First-principles data

hexagonal Sc$_{2}$AsSe (space group P6$_{3}$/mmc) was studied in AM05 (remark: doubtful: it includes the strain energy of another functional's geometry), where its ΔH$_{f}$ equals -1.62 eV atom⁻¹.

rhombohedral In$_{7}$P$_{4}$Sb$_{3}$ (space group R3m) was studied in PET-OMAD-S (machine-learned potential), where its ΔH$_{f}$ equals -0.10 eV atom⁻¹.

HfWCS (space group P-6m2) was studied in vdW-DF2, where its ΔH$_{f}$ equals -0.63 eV atom⁻¹.

La2TeS (space group R3m) was studied in r²SCAN+SOC (remark: doubtful: it includes the strain energy of another functional's geometry), where its ΔH$_{f}$ equals -2.12 eV atom⁻¹.

tetragonal cadmium thioaluminate (space group P$\bar{4}$2m) was studied in HSE06, where its ΔH$_{f}$ equals -1.07 eV atom⁻¹.

Within PBEsol, rhombohedral lanthanum chromite (remark: not the ground state) is found to have a ΔH$_{f}$ of -2.82 eV atom⁻¹. In the lab, LaCrO3 (Pnma) shows a formation enthalpy of -1536 kJ/mol (298.15 K, from solid-state cell emf measured at 875-1175 K).

Within MACE-MPA-0 (machine-learned potential), Mg2Y3Lu (space group P4/mmm) is found to have a ΔH$_{f}$ of -0.05 eV atom⁻¹.

cubic Co$_{4}$Hf$_{3}$V (space group Im$\bar{3}$m) was studied in RPA@PBEsol (remark: doubtful: it includes the strain energy of another functional's geometry), where its ΔH$_{f}$ equals -0.24 eV atom⁻¹.

LaNiAs (space group I41md) was studied in PBEsol, where its ΔH$_{f}$ equals -1.08 eV atom⁻¹.

Within PBEsol, CaHg3F8 (space group Pm-3m) is found to have a ΔH$_{f}$ of -2.05 eV atom⁻¹.

Within PBEsol, hexagonal Mg$_{7}$Ga (space group P$\bar{6}$m2) is found to have a ΔH$_{f}$ of -0.03 eV atom⁻¹.

Within r2SCAN, hexagonal Na$_{2}$Be$_{2}$PAs (space group P$\bar{6}$m2) is found to have a ΔH$_{f}$ of -0.56 eV atom⁻¹.

Within LDA, orthorhombic Mn$_{2}$FeSn$_{3}$ (space group Cmmm) is found to have a ΔH$_{f}$ of -0.03 eV atom⁻¹.

cubic Pt$_{7}$Te (space group Fm$\bar{3}$m) was studied in optB88-vdW, where its ΔH$_{f}$ equals 0.07 eV atom⁻¹.

Within BLYP, hexagonal BaMgCd (space group P$\bar{6}$m2) (remark: doubtful: it relaxed to a cell whose proportions differ from the given one's by over 8%) is found to have a ΔH$_{f}$ of -0.34 eV atom⁻¹.

tetragonal Hf$_{3}$C$_{2}$N (space group I4/mmm) was studied in r²SCAN+rVV10+SOC, where its ΔH$_{f}$ equals -1.49 eV atom⁻¹.

orthorhombic Mg$_{2}$Zn$_{2}$STe$_{3}$ (space group Pmm2) was studied in LDA (remark: doubtful: it includes the strain energy of another functional's geometry), where its ΔH$_{f}$ equals -0.70 eV atom⁻¹.

InAl3P2As2 (space group Cm) was studied in r2SCAN, where its ΔH$_{f}$ equals -0.60 eV atom⁻¹.

NaCdBi (space group F-43m) was studied in LDA, where its ΔH$_{f}$ equals -0.21 eV atom⁻¹.

Within r2SCAN, rhombohedral sodium hexabromoplatinate(IV) (space group R$\bar{3}$) (remark: doubtful: it includes the strain energy of another functional's geometry) is found to have a ΔH$_{f}$ of -1.15 eV atom⁻¹. In experiments on Na2PtBr6 (phase not stated), the formation enthalpy is -221.8 kcal/mol (298 K).

Within PBEsol, rhombohedral Mg$_{3}$Hg$_{4}$S$_{5}$Se$_{2}$ (space group R3m) is found to have a ΔH$_{f}$ of -0.67 eV atom⁻¹.

rhombohedral BaZn (space group R$\bar{3}$m) was studied in BEEF-vdW, where its ΔH$_{f}$ equals -0.22 eV atom⁻¹.

tetragonal V$_{2}$CuSi (space group P4/mmm) was studied in r2SCAN, where its ΔH$_{f}$ equals -0.29 eV atom⁻¹.

trigonal Sr$_{3}$SeTe$_{2}$ (space group P$\bar{3}$m1) was studied in MS0, where its ΔH$_{f}$ equals -1.99 eV atom⁻¹.

Within PET-OMat-S (machine-learned potential), monoclinic CsRb$_{2}$InBr$_{2}$Cl$_{2}$ (space group P2/m) is found to have a ΔH$_{f}$ of -1.69 eV atom⁻¹.

Within r2SCAN, tetragonal LaAuAl$_{6}$ (space group P4/mmm) is found to have a ΔH$_{f}$ of -0.43 eV atom⁻¹.

Within LAK, rhombohedral Hf$_{2}$NiSn$_{3}$ (space group R$\bar{3}$m) is found to have a ΔH$_{f}$ of 0.09 eV atom⁻¹.

orthorhombic TaNbCN (space group Pmm2) was studied in LDA, where its ΔH$_{f}$ equals -0.94 eV atom⁻¹.

Within PET-MAD-S 1.6 (machine-learned potential), triclinic ZnCd$_{2}$Al$_{2}$Te$_{6}$ (space group P1) is found to have a ΔH$_{f}$ of -0.57 eV atom⁻¹.

Within SOGGA, hexagonal Ta$_{4}$GaC$_{2}$As (space group P$\bar{6}$m2) is found to have a ΔH$_{f}$ of -0.62 eV atom⁻¹.

hexagonal zinc germanium nitride (space group P6$_{3}$/mmc) was studied in PBEsol, where its ΔH$_{f}$ equals 0.66 eV atom⁻¹.

monoclinic Hf$_{2}$ZrPtSe$_{7}$Te (space group Pm) was studied in PET-OMAD-S (machine-learned potential) (remark: doubtful: it includes the strain energy of another functional's geometry), where its ΔH$_{f}$ equals -0.99 eV atom⁻¹.